Calculated properties

Task: estimate the HSE06 result for a neutral missing Ga atom (v_{Ga}) (next to 4 As) in In3Ga4P4As3 [R3m] (simulation box of 42 atoms).
Answer: calculated largest spacing between adjacent energy levels near the Fermi level 0.611 eV and calculated energy gap between occupied and unoccupied states 0.000 eV

Q: What does r2SCAN+rVV10 give for C substituting for N (site 3 of 3) in PbN3Br [Pnma] (1 in 24)?
A: The calculated largest spacing between adjacent energy levels near the Fermi level is 1.801 eV and the calculated energy gap between occupied and unoccupied states is 0.637 eV.

Q: What does LDA give for a Pt substitutional on Zn (Pt_{Zn}) in zinc silicate-II (1-in-8 replacement) (remark: doubtful)?
A: The calculated largest spacing between adjacent energy levels near the Fermi level is 0.398 eV.
When undoped Zn2SiO4 (willemite, R-3) is measured, the band gap is 5.4 eV.

Task: estimate the HSE06+D3(BJ) result for an Au substitutional on Si (Au_{Si}) in CdI2-type silicon disulfide [P-3m1] (1-in-9 replacement).
Answer: calculated largest spacing between adjacent energy levels near the Fermi level 1.421 eV and calculated energy gap between occupied and unoccupied states 0.000 eV

Task: estimate the PBEsol result for a Hf substitutional on Ni (Hf_{Ni}) in 2H-barium nickelate (1-in-6 replacement).
Answer: calculated largest spacing between adjacent energy levels near the Fermi level 1.162 eV and calculated energy gap between occupied and unoccupied states 1.162 eV

Q: What does vdW-DF-C09 give for a neutral missing Ge atom (v_{Ge}) (site 2 of 4) in ordered GeS0.25Se0.75 [Pc] (simulation box of 32 atoms)?
A: The calculated largest spacing between adjacent energy levels near the Fermi level is 0.748 eV and the calculated energy gap between occupied and unoccupied states is 0.242 eV.
When GeS0.25Se0.75 (alloy, Pnma) is measured, the band gap is 1.27 eV (nanostructure, diffuse reflectance).

Task: estimate the DD-RSH-CAM result for cubic cesium cadmium chloride.
Answer: calculated largest spacing between adjacent energy levels near the Fermi level 4.972 eV and calculated energy gap between occupied and unoccupied states 4.972 eV
Experiment gives CsCdCl3 (P63/mmc) an optical gap of 4.75 eV (optical absorption).

Task: estimate the r2SCAN+D3(BJ) result for a Ca substitutional on La (Ca_{La}) (4-fold site) in La3NbO7 [Cmcm] (8.33% Ca doping).
Answer: calculated largest spacing between adjacent energy levels near the Fermi level 3.276 eV and calculated energy gap between occupied and unoccupied states 0.000 eV
Experiment gives undoped La3NbO7 (phase not stated) a band gap of 3.9 eV (powder).

Q: What does revPBE0 give for an Y substitutional on Sb (Y_{Sb}) in SnSb2Te4 [R-3m] (1-in-8 replacement)?
A: The calculated largest spacing between adjacent energy levels near the Fermi level is 1.304 eV and the calculated energy gap between occupied and unoccupied states is 1.304 eV.

Task: estimate the r2SCAN result for LaLuO3 (lanthanum lutetium oxide) [P6_3/mmc].
Answer: calculated largest spacing between adjacent energy levels near the Fermi level 3.669 eV and calculated energy gap between occupied and unoccupied states 3.669 eV
In the lab, LaLuO3 (perovskite, Pnma) shows an optical gap of 5.6 eV.

Task: estimate the PBEsol result for Sc substituting for Mg (site 2 of 2) in clinopyroxene MgGeO3 [C2/c] (1 in 8).
Answer: calculated largest spacing between adjacent energy levels near the Fermi level 2.495 eV and calculated energy gap between occupied and unoccupied states 0.000 eV
Experiment gives undoped MgGeO3 (Pbca) an optical gap of 5.68 eV (polycrystal, 295 K, diffuse reflectance).

Task: estimate the PBEsol result for a Li substitutional on Mg (Li_{Mg}) in ordered Mg0.5Cd0.5S [P-4m2] (1-in-8 replacement).
Answer: calculated largest spacing between adjacent energy levels near the Fermi level 1.944 eV and calculated energy gap between occupied and unoccupied states 0.000 eV

Q: What does HSE06 give for a Ga substitutional on Pd (Ga_{Pd}) (site 2 of 2) in Na2Pd3O4 [Immm] (1-in-12 replacement)?
A: The calculated largest spacing between adjacent energy levels near the Fermi level is 1.332 eV and the calculated energy gap between occupied and unoccupied states is 0.000 eV.

Task: estimate the HSE06 result for an Al substitutional on Zn (Al_{Zn}) in Mg2ZnBN3 [P6_3/mmc] (1-in-6 replacement).
Answer: calculated largest spacing between adjacent energy levels near the Fermi level 1.448 eV and calculated energy gap between occupied and unoccupied states 0.000 eV

Task: estimate the r2SCAN0 result for a neutral In vacancy (site 5 of 5) in ScIn5N6 [P3m1] (36-atom cell) (remark: doubtful).
Answer: calculated largest spacing between adjacent energy levels near the Fermi level 1.077 eV and calculated energy gap between occupied and unoccupied states 1.077 eV

Q: What does HSEsol give for Au substituting for Pd in Rb2PdH4 [P42/mnm] (1 in 8) (remark: doubtful: the cell isn't fully relaxed)?
A: The calculated largest spacing between adjacent energy levels near the Fermi level is 3.552 eV, the calculated energy gap between occupied and unoccupied states is 0.514 eV, the net spin magnetic moment per cell is 1 μ_B and the largest atomic spin magnetic moment is 0.079 μ_B.